{"compound": "Hf2S", "space_group": "P6_3/mmc, hexagonal", "system": "uniaxial [11-20] strain of +2.4%, laterally clamped", "method": "HSE06", "remark": "without LO-TO splitting", "highest Γ-point phonon frequency [1/cm]": 315}
{"compound": "SnPbCdO2Cl2", "space_group": "Cm, monoclinic", "method": "rVV10", "formation energy from the elements [eV atom⁻¹]": -1.38}
{"compound": "InGaNAs", "space_group": "Pmc21", "method": "PBEsol", "lowest zone-center optical phonon frequency (negative if imaginary) [1/cm]": 62.32}
{"compound": "Na4BaP2", "space_group": "R-3m", "system": "on the lattice of Na4RaP2", "method": "DD-r2SCANH", "theoretical energy band gap [eV]": 1.90}
{"compound": "SrGeP", "space_group": "P4/nmm", "method": "OFR2", "theoretical energy band gap [eV]": 0.00}
{"compound": "PdAu2Zn", "space_group": "P4mm, tetragonal", "method": "PBEsol", "remark": "without LO-TO splitting", "highest Γ-point phonon frequency [1/cm]": 207}
{"compound": "tetragonal SrRuO3", "space_group": "I4/mcm, tetragonal", "system": "+1% (110) biaxial strain, out-of-plane dimension fixed", "method": "r2SCAN", "mean nearest-neighbour distance [Å]": 2.111, "shortest bond length from O to its first coordination sphere [Å]": 1.981, "largest O–ligand distance in the first coordination shell [Å]": 2.014}
{"compound": "HgSnF6", "space_group": "R-3", "method": "SCAN+rVV10", "mean atomic volume [Å³/atom]": 14.5}
{"compound": "Co5Al2", "space_group": "R-3m, rhombohedral", "method": "HSE06", "magnetization M [μ_B/atom]": 1.25}
{"compound": "Tl2PbGeBr6", "space_group": "R3, rhombohedral", "method": "SevenNet-l3i5 (machine-learned potential)", "bulk modulus B0 [GPa]": 6}
{"compound": "KRbNa2ZrTe4", "space_group": "P2, monoclinic", "method": "revTPSS", "theoretical energy band gap [eV]": 2.00}
{"compound": "Sc3Pd2Ru", "space_group": "P4/mmm, tetragonal", "method": "PBEsol", "basal-plane resistivity scaling figure of merit (ρ0λ) [10⁻¹⁶ Ω m²]": 13.94, "ρλ along the c-axis [10⁻¹⁶ Ω m²]": 7.974, "ν (Hill average)": 0.349, "vL (polycrystal) [km/s]": 5.131, "polycrystalline transverse sound velocity [km/s]": 2.472, "Debye temperature (elastic) [K]": 322.7}
{"compound": "Ta2MoNi", "space_group": "P4/mmm", "method": "vdW-DF3-opt1", "mean atomic volume [Å³/atom]": 15.3}
{"compound": "Sc3GaAl2N6", "space_group": "P-3m1, trigonal", "method": "TASK", "theoretical lowest direct band-gap energy E_dir [eV]": 2.877}
{"compound": "TaNb2", "space_group": "Cmmm", "method": "BLYP", "density of states N(E) averaged over approximately EF ± 0.2 eV [states/eV per atom]": 1.503}
{"compound": "LuAl", "space_group": "Pm-3m, cubic", "method": "r2SCAN", "remark": "without LO-TO splitting", "highest Γ-point phonon frequency [1/cm]": 243}
{"compound": "La2AgCu3", "space_group": "Pmm2, orthorhombic", "method": "PBEsol", "bulk modulus B0 [GPa]": 73}
{"compound": "RbBa2O6At", "space_group": "R-3, rhombohedral", "method": "r2SCAN", "lattice parameter along the a axis [Å]": 6.538, "c-axis length [Å]": 14.96, "ρ [g/cm3]": 5.993, "mean nearest-neighbour distance [Å]": 2.204}
{"compound": "Mg3Y3PtSi2", "space_group": "P-62m, hexagonal", "method": "optB86b-vdW", "mean atomic volume [Å³/atom]": 21.1}
{"compound": "MgZn2S3", "space_group": "Immm, orthorhombic", "method": "r2SCAN", "formation energy from the elements [eV atom⁻¹]": -1.01}
{"compound": "PdSe2Br2Cl4", "space_group": "P-1, triclinic", "method": "r2SCAN+D3(BJ)", "lowest zone-center optical phonon frequency (negative if imaginary) [1/cm]": 38.45}
{"compound": "RbSrIrH6", "space_group": "F-43m, cubic", "system": "cell parameters taken from CsSrIrH6", "method": "r2SCAN", "static εr": 11.3}
{"compound": "NbAs2", "space_group": "P6_422, hexagonal", "method": "PET-OMat-S (machine-learned potential)", "remark": "without LO-TO splitting", "highest Γ-point phonon frequency [1/cm]": 201, "measured": "NbAs2 (monoclinic, C2/m): highest zone-centre phonon = 300 cm⁻¹ (single crystal, 10 K, polarized Raman scattering)"}
{"compound": "Zn2Cd3S3Se2", "space_group": "R3m, rhombohedral", "method": "MACE-MPA-0 (machine-learned potential)", "remark": "without LO-TO splitting", "highest Γ-point phonon frequency [1/cm]": 295}